Simulation summary

Ag [Fm-3m], (311) surface, 12.2 Å film; HISS; computed VBM–CBM gap 0.00 eV [experiment: bulk Ag (Fm-3m): band gap 0 eV (a metal, no gap)]
orthorhombic La3BiO7 [Cmcm, No. 63]; HSEsol; computed largest energy gap near the Fermi level 2.868 eV; computed energy gap between occupied and unoccupied states 2.868 eV
orthorhombic In3PAs2 [Imm2, No. 44]; PET-MAD-S 1.6 (machine-learned potential); E_f -0.38 eV atom⁻¹
rhombohedral strontium titanium trioxide [R-3, No. 148]; DFT-PBEsol; V/N 13.0 Å^3/atom [experiment: SrTiO3 (Pm-3m): volume 11.85 Å³/atom (diffraction)]
orthorhombic Nb2TiVO8 [Imm2, No. 44]; PET-OMat-S (machine-learned potential); frequency of the lowest Γ-point optical mode (negative values denote imaginary frequencies) 73.21 cm-1
tetragonal Hf2Au2In [P42/mnm, No. 136], In-site Pb, 1 in every 8 substituted; DFT-PBEsol; substitution energy E_sub 0.79 eV
tetragonal Y2Sb [I4/mmm, No. 139], Sb-site Ge, 1 in every 10 substituted; DFT-r2SCAN; substitution energy E_sub 0.67 eV
orthorhombic HfZr2PtAu2Al3 [Amm2, No. 38]; DFT-r2SCAN; density of states N(E) averaged over approximately EF ± 0.4 eV 0.360 states/eV per atom
trigonal Ta3V8Au [P3m1, No. 156], neutral vacant vanadium site (site 3 of 4), 36-atom supercell, elemental reference states; DFT-HSE06 (remark: doubtful: it includes the strain energy of another functional's geometry); defect formation enthalpy ΔHf 2.85 eV
orthorhombic Ti3GaC [Cmmm, No. 65], neutral vacant Ti site (site 3 of 3), 30-atom supercell, elemental reference states; DFT-HSE06 (remark: doubtful: it includes the strain energy of another functional's geometry); defect formation enthalpy ΔHf 3.18 eV
hexagonal HfCuSn [P63mc, No. 186], Hf-site Zr, 1 in every 12 substituted; r2SCAN+SOC; density of states N(E) averaged over approximately EF ± 0.4 eV 0.344 states/eV per atom
Ni2SeTe2 [P-1], (100) surface, 10.9 Å film; HSEsol (remark: doubtful: it includes the strain energy of another functional's geometry); γ_surf 0.27 J/m^2
rhombohedral LaZnPS [R-3m, No. 166], neutral vacant P site, 32-atom supercell, elemental reference states; r2SCAN+D3(BJ); defect formation enthalpy ΔHf 3.03 eV
La9Al3O2 [P-3m1], N substituting for O, 1 in 4; DFT-PBEsol; substitution energy E_sub 2.65 eV
CuAu3Ag2Zn8 [Pm]; DFT-PBEsol; density of states N(E) averaged over approximately EF ± 0.4 eV 0.247 states/eV per atom
monoclinic Pb3CdSnTe5 [Cm, No. 8], (010) face, thickness t = 6.7 Å; vdW-DF2; computed lowest direct bandgap 0.494 eV